compound & symmetry & case & theory & remark & result & observed \\
\hline
orthorhombic HfO4Ti & Pmmm, #47 & - & DFT-r2SCAN & - & hole effective mass (harmonic mean over directions) 2.142 mₑ & - \\
Y4N3F3 & C2 & - & DFT-r2SCAN & - & hole effective mass (harmonic mean over directions) 2.315 mₑ & - \\
GeSi3O8 & P-4 & +2% uniaxial strain along [100] & GLLB-SC & doubtful & hole effective mass (harmonic mean over directions) 5.258 mₑ & - \\
orthorhombic S2Si & - & +2.4% biaxial strain parallel to (001) & r2SCAN+D4 & - & hole effective mass (harmonic mean over directions) 1.766 mₑ; E_strained − E_unstrained 1.821 meV per atom; avg. in-plane stress (+ = tension) 0.441 GPa & - \\
orthorhombic HfO6Sr2Ti & Amm2, #38 & - & DFT-PBEsol & doubtful & hole effective mass (harmonic mean over directions) 1.338 mₑ & - \\
trigonal Hf3N8Si3 & P31c, #159 & using the Ge3Si3N8 cell parameters & DFT-PBEsol & - & hole effective mass (harmonic mean over directions) 1.825 mₑ & - \\
tetragonal BiCuOSe & P4/nmm, #129 & - & DFT-PBEsol & doubtful: the gap is so narrow that the bands may be inverted & hole effective mass (harmonic mean over directions) 0.541 mₑ & hole mass 0.6 m_e (powder) \\
monoclinic MgSe2Zn & Cm, #8 & - & DFT-PBEsol & - & hole effective mass (harmonic mean over directions) 0.364 mₑ & - \\
cubic O7Sb2Ti2 & Fd-3m, #227 & - & DFT-r2SCAN & - & hole effective mass (harmonic mean over directions) 1.502 mₑ & - \\
monoclinic Al2As3In2P & Pm, #6 & - & DFT-r2SCAN & - & hole effective mass (harmonic mean over directions) 0.394 mₑ & - \\
paraelectric ISSb & - & ε_[010] = +1.2%, uniaxial & rev-vdW-DF2 & doubtful & hole effective mass (harmonic mean over directions) 0.550 mₑ & - \\
CsRbSnBr2Cl4 & I-4m2 & +3% shear strain between [100] and [001] & DFT-PBE & doubtful: the differences between the cells may be largely numerical noise or rounding & hole effective mass (harmonic mean over directions) 1.580 mₑ & - \\